DFT results

calcium fluoride [Fm$\bar{3}$m], +2% biaxial strain in the (001) plane, other dimensions held by PBE (remark: without LO-TO splitting) → maximum zone-center phonon frequency (no LO-TO splitting) 300 1/cm [lab value: unstrained CaF2 (fluorite, Fm-3m): highest zone-centre phonon 323 cm⁻¹ (single crystal, 300 K, Raman spectroscopy)]
L12 Ni3Fe [Pm-3m], -3% biaxial strain in the (001) plane by PET-OMat-S (machine-learned potential) → energy difference ΔE with respect to the unstrained lattice 16.38 meV per atom, direction-averaged in-plane stress σ$_{ip}$ (positive for tension) -8.434 GPa
shandite Co$_{3}$Sn$_{2}$S$_{2}$, -3% biaxial strain in the (11-20) plane by LDA → magnetic moment per atom 0.07 μ_B/atom [lab value: unstrained Co3Sn2S2 (shandite, R-3m): saturation moment per atom 0.12 μB (single crystal, 5 K, VSM hysteresis loop with fit)]
ZrSiC$_{2}$ [P6$_{3}$mc], -3% biaxial strain in the (10-10) plane by PBEsol (remark: doubtful: the k-points may have missed a band edge, or a crossing of bands) → m$_{e}$* 0.24 m₀
hafnium disulfide, freestanding sheet by PBE → ionization energy 6.40 eV
CuZr [Pm$\bar{3}$m], +0.8% uniaxial strain along [110] by PBEsol → DOS within ~0.2 eV of E$_{F}$ 1.324 states/eV per atom, mean Fermi speed 3.087 10⁵ m/s, spin polarization near the Fermi level -3.14 %, largest local spin magnetic moment μ$_{spin}$ 0.092 μB, energy difference ΔE with respect to the unstrained lattice 0.301 meV per atom
ordered Sb$_{2}$Se$_{0.5}$Te$_{2.5}$ [P1], +0.5% biaxial strain in the (010) plane by LDA → average volume per atom 30.6 Å³ per atom
W$_{2}$AuAl$_{5}$ [P4/mmm], +0.5% biaxial strain in the (001) plane by PBE → lattice constant a 3.914 Å, cell length c 8.268 Å, calculated density 9.170 g cm⁻³, avg. NN distance r$_{NN}$ 2.768 Å, minimum distance from Au to its nearest neighbors 2.768 Å, maximum first-shell Au–neighbour separation r$_{max}$ 2.818 Å
ZnGaS$_{2}$Cl [P2/m] by PBE0@PBE → calculated minimum direct energy gap 2.526 eV
ordered Ta$_{0.5}$Nb$_{0.5}$Mo$_{3}$ [P4/mmm] by PET-OMat-S (machine-learned potential) → elastic constant C$_{11}$ 135.8 GPa, elastic constant C$_{12}$ 411.1 GPa, elastic constant C$_{13}$ 139.7 GPa, elastic constant C$_{33}$ 351.8 GPa, elastic constant C$_{44}$ 25.08 GPa
InAlS$_{3}$ [P6$_{3}$/mmc] by SevenNet-0 (machine-learned potential) → heat of formation -0.74 eV atom⁻¹
Nb3WPt4Si4 [Pm] by PBEsol → DOS within ~0.4 eV of E$_{F}$ 0.566 states/eV per atom